Within GW (G₀W₀@HSE06), M-yttrium orthotantalate is found to have a calculated widest gap near the Fermi level of 6.367 eV and a calculated gap between filled and empty levels of 6.367 eV. In the lab, it shows an optical gap of 5.0 eV (single crystal, absorption edge from Tauc plots of polarized transmittance).
Within PBEsol, the point defect Ar_i[0] in Sr2ZnAsBi in P2_1/m (periodic cell with 30 atoms) (remark: doubtful: it relaxed to a cell whose proportions differ from the given one's by over 8%) is found to have a calculated widest gap near the Fermi level of 0.255 eV and a calculated gap between filled and empty levels of 0.255 eV.
Ba3RhC3N3 in P63/m was studied in revM06, where its calculated widest gap near the Fermi level equals 1.911 eV and its calculated gap between filled and empty levels equals 1.911 eV.
Zn8S3Se2Te3 in Pm was studied in HSE06, where its calculated widest gap near the Fermi level equals 1.873 eV and its calculated gap between filled and empty levels equals 1.873 eV.
Within HSE06, SnS2 in I41/amd is found to have a calculated widest gap near the Fermi level of 2.014 eV and a calculated gap between filled and empty levels of 2.014 eV. As measured, SnS2 (P-3m1) has a band gap of 2.1 eV (n-type).
The point defect O_i[0] in trigonal potassium germanium fluoride (periodic cell with 27 atoms) was studied in HSE06@PBE, where its calculated widest gap near the Fermi level equals 6.513 eV and its calculated gap between filled and empty levels equals 6.513 eV.
Within DSH, 4H-ZnS in P63mc is found to have a calculated widest gap near the Fermi level of 4.076 eV and a calculated gap between filled and empty levels of 4.076 eV. When ZnS (P63mc) is measured, the band gap is 3.85 eV (4H).
Within TPSS, the point defect Pb_As in InAg2AsTe4 in I-4 (site fraction 1/4) (remark: doubtful) is found to have a calculated widest gap near the Fermi level of 0.377 eV.
The point defect Au_K[0] in AuK2Sb in Cmcm (periodic cell with 32 atoms) was studied in DD-r2SCANH, where its calculated widest gap near the Fermi level equals 1.847 eV and its calculated gap between filled and empty levels equals 1.847 eV.
Within HSE06, CuK4RbO2Se in P4/mmm is found to have a calculated widest gap near the Fermi level of 2.607 eV and a calculated gap between filled and empty levels of 2.607 eV.
Within HSE06, Sn2TiO4 in P42/mbc is found to have a calculated widest gap near the Fermi level of 1.970 eV and a calculated gap between filled and empty levels of 1.970 eV. In the lab, it shows an optical gap of 1.5 eV (roughly, the onset of the photovoltage, at an unstated temperature, by surface photovoltage spectroscopy, on a powder).
ZrCuCsSe3 in Cmcm was studied in r2SCAN+rVV10, where its calculated widest gap near the Fermi level equals 0.513 eV and its calculated gap between filled and empty levels equals 0.513 eV.